compound	symmetry	system	functional	remark	result	experimental value
Zr<sub>2</sub>MoN<sub>3</sub>	P-3m1	-	PET-OMAD-S (machine-learned potential)	-	elastic tensor component C<sub>44</sub> 175.8 GPa; polycrystalline Poisson's ratio ν (Hill average) 0.364; polycrystalline longitudinal sound velocity 6.821 km s⁻¹; v<sub>t</sub> (polycrystal) 3.158 km s⁻¹; θ<sub>D</sub>^el 474.9 K	-
1T-SnSe<sub>2</sub>	-	4 GPa	PBE+D3(BJ)	without LO-TO splitting	highest-frequency Γ mode without LO–TO splitting 243 cm-1	-
h-BN	P63/mmc	-0.5% biaxial strain in the (0001) plane	rev-vdW-DF2	-	volume 8.8 Å3/atom	unstrained BN (P63/mmc): volume = 9.04 Å³/atom (diffraction)
Ge4SSe3	Pm	at 3 GPa	rev-vdW-DF2	-	first-shell Ge bond distance (max.) 2.594 Å; dilatation ΔV/V -7.642 %	-
WMoS2Te2	P-6m2	-	PBE+D3(BJ)	-	a 3.312 Å; lattice constant c 12.85 Å; mass density 8.149 g/cm3; average nearest-neighbor distance 2.569 Å	-
Ti2ZrCN2	P3m1	+2% uniaxial strain along [1-100], other dimensions held	DFT (r2SCAN)	-	density of states within about 0.2 eV of the Fermi energy 0.379 states/eV per atom; energy difference ΔE with respect to the unstrained lattice 6.223 meV atom⁻¹; uniaxial stress (+ tensile, − compressive) 9.450 GPa	-
Al<sub>6</sub>P<sub>3</sub>As<sub>2</sub>Sb	C2	under +1.2% shear between [010] and [001]	HSE06@PBE	-	theoretical band gap 1.58 eV	-
GeSi<sub>13</sub>	R3m	(0001)-plane biaxial strain: +2%	DFT (PBE)	-	(0001) out-of-plane strain -0.765 %	-
Sr<sub>3</sub>Nb<sub>2</sub>SnO<sub>9</sub>	P4/mmm	-	MACE-MPA-0 (machine-learned potential)	-	formation energy per atom -2.72 eV per atom	-
YNiBi	F-43m	keeping the YPtBi lattice	DFT (PBEsol)	-	average nearest-neighbor distance 2.877 Å; avg. NN distance at the Ni site (8 neighbors) 2.877 Å	-
LaAgOS	P3m1	+1.6% equibiaxial strain in (0001), other strain components zero	DFT (PBEsol)	-	theoretical smallest direct gap 0.148 eV	-
β-Si<sub>3</sub>N<sub>4</sub>	-	under +1.5% shear between [11-20] and [1-100]	DFT (PBEsol)	-	direction-averaged hole mass m<sub>h</sub> (harmonic mean) 1.015 m_e; energy difference ΔE with respect to the unstrained lattice 0.802 meV atom⁻¹; tangential stress 1.644 GPa	-
c-BP	-	+3% equibiaxial strain in (001), other strain components zero	MACE-MPA-0 (machine-learned potential)	-	frequency of the lowest Γ-point optical mode (negative values denote imaginary frequencies) 470.4 cm-1	-
Si<sub>2</sub>GeC	Cm	-	DFT (PBEsol)	-	density of states within about 0.2 eV of the Fermi energy 0.138 states/eV per atom	-
WC	P63mc	-	WC	-	density of states within about 0.2 eV of the Fermi energy 0.239 states/eV per atom; avg. Fermi velocity v<sub>F</sub> 3.651 10⁵ m/s	-
Ta<sub>5</sub>WN<sub>3</sub>	Cm	(100)-plane biaxial strain: -2%	DFT (r2SCAN)	-	a 5.352 Å; cell length b 8.926 Å; lattice constant c 4.838 Å; mass density 16.25 g/cm3; average nearest-neighbor distance 2.108 Å; min. N–1NN distance 2.087 Å	-
SnGeSi<sub>2</sub>O<sub>8</sub>	Cmm2	-	DFT (PBEsol)	-	formation energy per atom -2.22 eV per atom	-
B<sub>2</sub>NP	R3m	-	SevenNet-0 (machine-learned potential)	without LO-TO splitting	highest-frequency Γ mode without LO–TO splitting 936 cm-1	-
InSbTe<sub>3</sub>	-	2D form	HSE03	-	electron work function 5.32 eV	-
PbSnS<sub>2</sub>	R-3m	-	DFT-LDA	doubtful: it includes the strain energy of another functional's geometry	ΔE relative to C2/m 1.22 meV atom⁻¹	-
BiSbO4	Cmmm	+2.4% uniaxial strain along [001], other dimensions held	DFT (PBE)	-	frequency of the lowest Γ-point optical mode (negative values denote imaginary frequencies) 85.54 cm-1; one-third of the trace of the high-frequency dielectric tensor 6.694	-
cubic Ag2O	Pn-3m	+1.6% biaxial strain in the (001) plane	DFT-LDA	-	volume 17.0 Å3/atom	unstrained Ag2O (Pn-3m): volume = 17.98 Å³/atom (diffraction)
TiPtNi<sub>2</sub>Si<sub>4</sub>	Pm	keeping the ZrPtNi<sub>2</sub>Si<sub>4</sub> lattice	TPSS	-	density of states within about 0.2 eV of the Fermi energy 0.410 states/eV per atom	-
Mo<sub>2</sub>SeTe<sub>3</sub>	P3m1	+1% axial strain in the [11-20] direction	rev-vdW-DF2	-	energy difference ΔE with respect to the unstrained lattice 0.863 meV atom⁻¹; uniaxial stress (+ tensile, − compressive) 1.212 GPa	-